r2SCAN meta-GGA run on TaMoCo₈Al₂ in P3m1 (remark: doubtful) finished: cell volume per atom = 12.3 A^3/atom
r2SCAN meta-GGA run on TiAl₅TaCr₂ in Cm finished: cell volume per atom = 14.6 A^3/atom
DFT (PBEsol) run on silver gallium ditelluride in Amm2, -1.6% uniaxial strain along [010] finished: cell volume per atom = 30.2 A^3/atom [expt.: unstrained AgGaTe2 (I-42d): volume 29.51 Å³/atom (diffraction)]
r2SCAN meta-GGA run on CoPd₄Zn in P4/mmm, at 6 GPa (remark: doubtful: the cell isn't fully relaxed) finished: cell volume per atom = 13.6 A^3/atom
HSE06 hybrid DFT run on TlMgSbBr6 in P312 finished: cell volume per atom = 36.0 A^3/atom
OFR2 run on rock-salt GaTe in Fm-3m, +1.5% uniaxial strain along [001] finished: cell volume per atom = 24.5 A^3/atom [expt.: unstrained GaTe (C2/m): volume 29.94 Å³/atom (diffraction)]
r²SCAN+D3(BJ) run on Sn₂TeS₆ in P3̄1m finished: cell volume per atom = 23.6 A^3/atom
PET-OMat-S (machine-learned potential) run on zinc aluminate spinel, +0.5% uniaxial strain along [110] finished: cell volume per atom = 9.8 A^3/atom [expt.: unstrained ZnAl2O4 (Fd-3m): volume 9.46 Å³/atom (diffraction)]
HSE06 hybrid DFT run on Zr₂Co₃Ni in R3̄m, +0.75% biaxial strain in the (10-10) plane finished: cell volume per atom = 13.4 A^3/atom
MACE-MPA-0 (machine-learned potential) run on SrMnP in P4/nmm, at 3 GPa finished: cell volume per atom = 21.1 A^3/atom
r2SCAN meta-GGA run on ordered Hf₀.₇₅Ti₀.₂₅O₂ in Pmmm, at 3 GPa finished: cell volume per atom = 10.2 A^3/atom
PET-MAD-S 1.6 (machine-learned potential) run on FrKLuAgCl₆ in F4̄3m finished: cell volume per atom = 29.4 A^3/atom
Stillinger-Weber (force field) run on ordered ZnSe₀.₂Te₀.₈ in Cm, +2% uniaxial strain along [001] finished: cell volume per atom = 27.4 A^3/atom
r²SCAN+D3(BJ) run on V₂Sn₃S₆Se₄ in P3m1, +3% uniaxial strain along [11-20] finished: cell volume per atom = 22.4 A^3/atom
rVV10 run on Ge₂Te in Cmcm finished: cell volume per atom = 29.4 A^3/atom
r2SCAN meta-GGA run on IrNi12Ga3 in P4/mmm finished: cell volume per atom = 11.2 A^3/atom
rVV10 run on CdNi₂Br₆ in P3̄1m finished: cell volume per atom = 25.9 A^3/atom
SevenNet-0 (machine-learned potential) run on In3NAsSb in Cm, Cm order with 33% unlike pairs finished: cell volume per atom = 26.3 A^3/atom
r²SCAN+D3(BJ)-ATM run on TiNb₁₅ in Pm3̄m, +0.8% biaxial strain in the (110) plane finished: cell volume per atom = 17.8 A^3/atom
PET-OMat-S (machine-learned potential) run on ordered CoSi₀.₅Ge₀.₅ in P2₁ finished: cell volume per atom = 11.7 A^3/atom
DFT (PBEsol) run on LaScP₂ in R3̄m finished: cell volume per atom = 22.2 A^3/atom
rVV10 run on vanadium tribromide in C2/m, no spin finished: cell volume per atom = 25.7 A^3/atom
MACE-MPA-0 (machine-learned potential) run on Zn₃In₂Se₆ in R3, +0.75% uniaxial strain along [11-20] finished: cell volume per atom = 26.9 A^3/atom
HISS run on TiSiGe in Amm2, +0.75% biaxial strain in the (010) plane finished: cell volume per atom = 14.9 A^3/atom